DFT results

In2ScAlO6 [R-3]
functional: SevenNet-l3i5 (machine-learned potential)
bulk elastic modulus: 147 GPa

MoSe2, sheet, -1.2% uniaxial strain in its plane, at right angles to a shortest lattice vector
functional: PW91
electron effective mass: 0.57 m₀

bcc Mo
functional: optB88-vdW
near-Fermi-level density of states (DOS, window half-width ≈ 0.2 eV): 0.627 states/eV per atom
average v_F: 8.231 10⁵ m/s

VSnSe4 [P-3m1]
functional: WC
near-Fermi-level density of states (DOS, window half-width ≈ 0.4 eV): 0.492 states/eV per atom
spin polarization near the Fermi level: 67.64 %
maximum site-projected spin moment: 1.271 μ_B

beta-Si3N4, +1.2% biaxial strain in the (0001) plane
functional: GGA-PBEsol
remark: without LO-TO splitting
highest Γ-point phonon frequency: 1019 cm^-1
experiment: unstrained Si3N4 (P63/m): highest zone-centre phonon 1047 cm⁻¹ (Raman)

CsCl-type YZn
functional: GGA-PBE
near-Fermi-level density of states (DOS, window half-width ≈ 0.2 eV): 1.143 states/eV per atom
average v_F: 3.004 10⁵ m/s
isotropic shear modulus μ (Hill approximation): 33.12 GPa
E_VRH: 83.98 GPa
C11: 89.88 GPa
C12: 45.46 GPa
experiment: C11 99.7 GPa (single crystal, single-crystal measurement), C12 46.5 GPa (single crystal, single-crystal measurement)

hcp Fe [P63/mmc]
functional: GGA-PBEsol
remark: doubtful
E − E_bcc: -26.13 meV/atom

NbMn [Cmmm]
functional: GGA-PBEsol
mean atomic volume: 14.0 Å3/atom

HfSe2 [P42/nmc]
functional: MACE-MPA-0 (machine-learned potential)
mean atomic volume: 24.0 Å3/atom

rutile RuO2, -1% uniaxial strain along [001]
functional: optB88-vdW
lowest zone-center optical phonon frequency (negative if imaginary): 159.9 cm^-1

Ge2ZrTiO6 [I4mm]
functional: WC
m_h* (harmonic average over directions): 0.606 m₀

Li2CuTlAs2 [R3m], at 10 GPa
functional: PET-MAD-S 1.6 (machine-learned potential)
mean atomic volume: 16.6 Å3/atom

AlPS4 [I222]
functional: GW (G₀W₀@PBE)
calculated E_gap: 4.05 eV

CuIn2Sn2 [C2/c], -0.5% biaxial strain in the (100) plane
functional: GGA-PBEsol
mean atomic volume: 22.7 Å3/atom

CoB2SnO6 [R-3]
functional: PBE+U
mean atomic volume: 10.0 Å3/atom

VN [P63/mmc], -0.5% biaxial strain in the (0001) plane
functional: GGA-PBEsol
mean atomic volume: 8.3 Å3/atom
experiment: unstrained VN (Fm-3m): volume 8.82 Å³/atom (293 K, diffraction)